DFT results

When CeHf$_{7}$O$_{16}$ [P-1] is calculated with r2SCAN shifted to the HSE06 gap, the 589 nm refractive index for polarization 38° off the c-axis is 2.08, the refractive index at 589 nm in a direction 39° from the a axis is 2.13 and the refractive index n at 37° from [010] (λ = 589 nm) is 2.15.
When C$_{10}$H$_{12}$MnN$_{6}$O$_{2}$Se$_{2}$ [P2$_{1}$/c] is calculated with r2SCAN+rVV10 shifted to the HSE06 gap, the refractive index at 589 nm for light polarized nearly perpendicular to the ab plane is 1.71, the refractive index along the b axis at 589 nm is 1.76 and the refractive index at 589 nm in a direction 4° from the a axis is 1.80.
When Fe3Cl8 [C2/m] is calculated with r2SCAN+U+rVV10 shifted to the HSE06 gap, the refractive index along the b axis at 589 nm is 1.90, the 589 nm refractive index for polarization 27° off the c-axis is 2.08 and the refractive index at 589 nm in a direction 24° from the a axis is 2.20.
When K$_{3}$Ba$_{2}$RuO$_{6}$ [C2/m] is calculated with r2SCAN shifted to the HSE06 gap, the refractive index at 589 nm for light polarized nearly perpendicular to the ab plane is 2.03, the refractive index at 589 nm in a direction 8° from the a axis is 2.12 and the refractive index along the b axis at 589 nm is 2.13.
In experiments on ZnP2 (P41212), the refractive index is 3.28 (single crystal, at 632.8 nm, in the basal plane, 293 K) and the refractive index is 3.115 (single crystal, at 632.8 nm, along c, 293 K). When ZnP2 [Pna21] is calculated with r2SCAN shifted to the HSE06 gap, the refractive index n$_{a}$ at 589 nm is 3.14, the refractive index along the b axis at 589 nm is 3.24 and the n (E ∥ c, λ = 589 nm) is 3.26.
We ran r2SCAN shifted to the HSE06 gap on SrPtGeO$_{5}$ [C2/c] and found that its 589 nm refractive index for polarization 7° off the c-axis is 2.37, its refractive index along the b axis at 589 nm is 2.46 and its refractive index at 589 nm nearly normal to the bc plane is 2.50.
We ran r2SCAN shifted to the HSE06 gap on CeZr$_{7}$O$_{16}$ [P1] and found that its refractive index at 589 nm in a direction 59° from the a axis is 2.11, its refractive index n at 34° from [010] (λ = 589 nm) is 2.17 and its refractive index at 589 nm in a direction 33° from the a axis is 2.19.
We ran r2SCAN+U shifted to the HSE06 gap on Ba2LaMoO6 [C2/m] and found that its n (E ∥ c, λ = 589 nm) is 2.24, its refractive index along the b axis at 589 nm is 2.26 and its index of refraction for 589 nm light polarized perpendicular to the bc-plane is 2.30.
We ran r2SCAN shifted to the HSE06 gap on PbHg$_{2}$F$_{8}$ [I-42m] and found that its ordinary index n$_{o}$ at 589 nm (E ⊥ c) is 1.87 and its n (E ∥ c, λ = 589 nm) is 1.88.
We ran r2SCAN shifted to the HSE06 gap on Na$_{2}$RhTeO$_{6}$ [R3] and found that its ordinary index n$_{o}$ at 589 nm (E ⊥ c) is 2.80 and its n (E ∥ c, λ = 589 nm) is 2.12.
When Ba2La2Se5 [Cmce] is calculated with r2SCAN+rVV10 shifted to the HSE06 gap, the refractive index n$_{a}$ at 589 nm is 2.71, the refractive index along the b axis at 589 nm is 2.82 and the n (E ∥ c, λ = 589 nm) is 2.81.
We ran r2SCAN shifted to the HSE06 gap on SrEuCu$_{2}$S$_{2}$F$_{2}$ [P4mm] and found that its ordinary index n$_{o}$ at 589 nm (E ⊥ c) is 2.39 and its n (E ∥ c, λ = 589 nm) is 2.23.